First-principles data

In experiments on Li2MgMn3O8 (cation-ordered cubic spinel, P4332), the ordered moment is 3 μB (powder, for Mn, 1.8 K, SQUID magnetisation isotherm up to 7 T). Within WC, rhombohedral Li$_{2}$MgMn$_{3}$O$_{8}$ [No. 166] is found to have a largest spin moment on one atom of 2.448 μB.

Within DFT-PBEsol, the (1 0 0) surface of orthorhombic NbO$_{4}$V [No. 44] (3.9 Å thick) is found to have a largest spin moment on one atom of 1.105 μB, a density of states within about 0.2 eV of the Fermi level of 0.221 states/eV per atom and a spin polarisation near the Fermi level of 95.83 %.